## TiPtGe₂(100) slab (Pmn2₁), 7.4 Å film
GGA-PBEsol results
surface energy: 1.60 J/m2

## Li₂NbOsO₆ (R3̄)
GGA-PBEsol results
density of states within about 0.4 eV of the Fermi level: 0.433 states/eV per atom
spin polarisation near the Fermi level: 17.89 %
largest spin moment on one atom: 0.933 μB

## 2H-SiC (P63mc)
optB88-vdW results
calculated smallest direct gap: 4.123 eV
measured: SiC (3C, F-43m): smallest direct gap = 6.0 eV (298 K)

## Bi₆Te₆SeS₂, sheet
GGA-PBE results
calculated band gap: 0.92 eV

## SnSSe (P3m1), neutral Se-on-Sn antisite defect (next to 6 Se), 36-atom cell, from the pure elements
PBE+D3(BJ) results
defect formation energy: 1.46 eV

## Na₂Li₂TeSe (R3m)
GGA-PBEsol results
calculated widest gap near the Fermi level: 2.070 eV
calculated gap between filled and empty levels: 2.070 eV

## NiCu2Al (P3m1), (11-20) surface, 4.0 Å film
GGA-PBE results
surface energy: 1.55 J/m2

## ScTaB₄ (Pmmm), Ti atom occupying a Sc lattice site, 1 in 4
SevenNet-l3i5 (machine-learned potential) results
substitution energy: -0.17 eV

## WTiSi₂ (Pmm2)
GGA-PBEsol results
lattice constant a: 3.033 Å
lattice constant b: 4.003 Å
lattice constant c: 4.722 Å

## NaGaTe₂(101) slab (I4/mcm), 7.8 Å film
GGA-PBEsol results
calculated smallest direct gap: 1.215 eV

## In₂Al₂P₃Bi (Pm), Ge atom occupying a Bi lattice site, 1 in 4
r²SCAN results
lattice constant a: 5.951 Å
lattice constant b: 4.075 Å
lattice constant c: 8.287 Å
mean distance from the doped site to its 4 nearest neighbours: 2.507 Å
change in volume per atom: -1.929 %

## MgGeO₃ (C2/m)
HSE06@PBE results
calculated band gap: 4.03 eV
measured: MgGeO3 (Pbca): optical gap = 5.68 eV (polycrystal, 295 K, diffuse reflectance)

## SnGeS2Se2 (Pm), sheet, 2 layers
HSE06@PBE results
calculated smallest direct gap: 0.917 eV

## SnSi₂O₆ (C2), Al atom occupying a Sn lattice site, 1 in 4
HSE results
calculated widest gap near the Fermi level: 4.330 eV
calculated gap between filled and empty levels: 0.392 eV
net spin moment of the cell: 1 μB
largest spin moment on one atom: 0.182 μB

## hexagonal CdTe, neutral Cd-on-Te antisite defect, 36-atom cell, Te-rich
GGA-PBEsol results
remark: doubtful: it includes the strain energy of another functional's geometry
defect formation energy: 4.08 eV

## Sc₅Cl₈ (C2/m), sheet, 2 layers
PBE+D3(BJ) results
cleavage energy: 0.32 J/m2

## VCrTe₃ (R3̄)
LAK results
net moment: 1.02 μB/atom

## Si₂CGe(010) slab (Cm), 3.5 Å film
GGA-PBEsol results
mean distance to the nearest neighbour: 1.938 Å
distance between the film's outermost nuclei: 3.529 Å
shortest distance between two atoms: 1.801 Å

## Al4PSb3 (Pmm2)
PBEsol+SOC results
calculated band gap: 0.48 eV

## ZrO₂, (100) film, about 8 Å thick
GGA-PBEsol results
ionization energy: 7.34 eV

## trirutile MgSb₂O₆(100) slab, 4.7 Å film
GGA-PBEsol results
ionization energy: 8.07 eV

## CaPbF4 (R-3m), under -1% of biaxial strain in the (0001) plane ({111} on the underlying cubic axes)
PBE0@PBE results
calculated widest gap near the Fermi level: 6.588 eV
calculated gap between filled and empty levels: 6.588 eV

## B2 ScAg (Pm-3m), (110) surface, 12.0 Å film
GGA-PBEsol results
density of states within about 0.2 eV of the Fermi level: 0.951 states/eV per atom

## BaCdAsF(100) slab (P4/nmm), 6.6 Å film
rSCAN results
ionization energy: 3.68 eV

## 2H-GaAs(112̄0) slab, 6.1 Å film
PBE+D3(BJ) results
remark: doubtful: it includes the strain energy of another functional's geometry
surface energy: 0.77 J/m2
measured: GaAs (F-43m): surface energy = 0.76 J/m² ((110) face, fracture surface energy)

## Na₄ZnCdS₄(001) slab (I222), 5.4 Å film
HSE06@PBE results
calculated band gap: 3.19 eV

## InGa₂ScO₆ (Cm)
GGA-PBEsol results
lattice constant a: 12.92 Å
lattice constant b: 3.198 Å
lattice constant c: 5.985 Å
density: 5.433 g/cm³
mean distance to the nearest neighbour: 1.896 Å
mean distance from Sc to its 6 nearest neighbours: 2.124 Å

## 3R-MoSe2 (R3m)
rVV10 results
lattice constant a: 3.360 Å
lattice constant c: 19.60 Å
measured: a = 3.292, c = 19.392 Å (3-layer polytype, powder)

## LaCuOS(100) slab (P4/nmm), 5.9 Å film
r²SCAN results
ionization energy: 3.60 eV

## rock-salt YAs(001) slab, 5.7 Å film
GGA-PBEsol results
surface energy: 0.78 J/m2

## face-centered cubic Au, substitutional Al, 1 in 27
r2SCAN+D4 results
remark: doubtful
density of states within about 0.4 eV of the Fermi level: 0.234 states/eV per atom

## BiSbI₆, sheet
GGA-PBE results
ionization energy: 6.34 eV